First-principles data

Q: What does DFT-r2SCAN give for Na6ZnO4 (P63mc)?
A: The heat of formation is -1.46 eV per atom.

Task: estimate the DFT-r2SCAN result for Ni3Pt2Sn4 (P3m1).
Answer: incompressibility 140 GPa

Task: estimate the r2SCAN+D4 result for TiCCl4F4 (P-1).
Answer: calculated lowest direct bandgap 3.33 eV

Q: What does DFT-r2SCAN give for VMnO3 (Cmcm)?
A: The maximum on-site magnetic moment is 3.90 μ_B, the Js is 1.17 T, the absolute value of the spin polarization at EF is 7 % and the energy change from FM to the most stable non-FM ordering is 23 meV per magnetic atom.

Task: estimate the DFT-r2SCAN result for CoNb2 (I4/mcm).
Answer: atomic volume 15.4 Å³ per atom

Task: estimate the vdW-DF3-opt2 result for ordered Sr0.5Ca0.5Br2 (R-3m).
Answer: heat of formation -2.11 eV per atom

Task: estimate the DFT-r2SCAN result for NiRh3AlSi3 (R3).
Answer: net magnetization 0.00 μB/atom

Task: estimate the DFT-r2SCAN result for NiBiO3 (R3).
Answer: heat of formation -1.15 eV per atom

Q: What does DFT-r2SCAN give for Na5FeS4 (P21/m)?
A: The heat of formation is -1.14 eV per atom.

Task: estimate the HSE06+D3 result for Tl4BaSe3 (I4/mcm).
Answer: atomic volume 29.1 Å³ per atom

Task: estimate the DFT-r2SCAN result for Li3Nb2S4Cl (R-3m).
Answer: incompressibility 76 GPa

Task: estimate the DFT-r2SCAN result for Mg2BaF6 (P4/mmm).
Answer: net magnetization 0.00 μB/atom

Q: What does r2SCAN+U give for Cd3Ga12V2O24 (P1)?
A: The heat of formation is -2.02 eV per atom.

Task: estimate the DFT-r2SCAN result for OsRb2O4 (P-62m).
Answer: crystallographic density Dx 5.70 g/cm^3 and cohesive energy 4.54 eV per atom

Q: What does DFT-HSE06 give for NaF (R3m)?
A: The atomic volume is 12.6 Å³ per atom.
Experiment gives NaF (Fm-3m) a volume of 12.44 Å³/atom (303 K, diffraction).

Task: estimate the DFT-PBE result for Sc3Si (Pm-3m).
Answer: maximum on-site magnetic moment 0.33 μ_B, Js 0.20 T, absolute value of the spin polarization at EF 25 % and energy change from FM to the most stable non-FM ordering 4 meV per magnetic atom

Q: What does DFT-HSE06 give for CsPbCl3 (C2/c)?
A: The calculated lowest direct bandgap is 4.76 eV.

Q: What does r2SCAN+U give for MoAlO3 (P6_3/mmc)?
A: The atomic volume is 10.6 Å³ per atom.

Q: What does HSE06+D3 give for Bi3LuO4Se2 (Amm2)?
A: The heat of formation is -1.56 eV per atom.

Task: estimate the r2SCAN+rVV10 result for SbAsTe2I2 (Cm).
Answer: heat of formation -0.19 eV per atom

Task: estimate the DFT-r2SCAN result for CeAgSi (P63mc).
Answer: heat of formation -0.56 eV per atom

Q: What does DFT-r2SCAN give for Be3Ru (P6_3/mmc)?
A: The net magnetization is 0.00 μB/atom.

Q: What does r2SCAN+U give for VTiO4 (Cm)?
A: The crystallographic density Dx is 3.99 g/cm^3 and the decomposition energy (negative if stable) is 23 meV atom⁻¹.

Task: estimate the DFT-r2SCAN result for Zr3Fe2H8 (Cmmm).
Answer: maximum on-site magnetic moment 1.76 μ_B, Js 0.00 T, absolute value of the spin polarization at EF 0.0 % and energy change from FM to the most stable non-FM ordering -93 meV per magnetic atom